Simulation summary

Ba4O(O2)3(001) surface (space group P4mm, tetragonal) by r²SCAN => surface energy 0.4 J/m²
Zr6C5O (space group C2/m) by r²SCAN => bulk modulus B 228 GPa
MgHf4N5 (space group I4/m) by r²SCAN (remark: 96% if the elements aren't told apart) => surface area fraction of the dominant form on the equilibrium crystal shape 63 %
Cu2In3 (space group P-3m1, trigonal) by r²SCAN => volume per atom 19 Å³/atom
VFe7Co4 (space group Immm) by r²SCAN => magnetic moment per atom 2.1 μB/atom
Zn2AsBr (space group Pna21, orthorhombic), lithium on the zinc site by derived from HSE06, and from the study of a defect (r²SCAN+rVV10, against HSE06's band edges, with one trapped carrier's self-interaction removed) => impurity acceptor level depth, measured from the closest band edge 0.95 eV
ScTa2C3 (space group P-3m1, trigonal) by r²SCAN => volume per atom 11 Å³/atom
Mg3RuO4 (space group I-43m, cubic) by HSE => theoretical Eg^dir 3.27 eV, theoretical band-gap energy (incl. SOC) 3.20 eV
La4Y2O9 (space group C2/m, monoclinic) by r²SCAN => theoretical energy gap 4.2 eV
BaGeSiO5 (space group Pna21, orthorhombic) by HSE => magnetic moment per atom 0.0 μB/atom
PtGaSi (space group F-43m) by r²SCAN => theoretical energy gap 0.0 eV
olivine-type NaLuSiO4 by PBEsol ΔSCF, scaled to measurement => estimated energy of the first Ce³⁺ 4f–5d absorption band 3.51 eV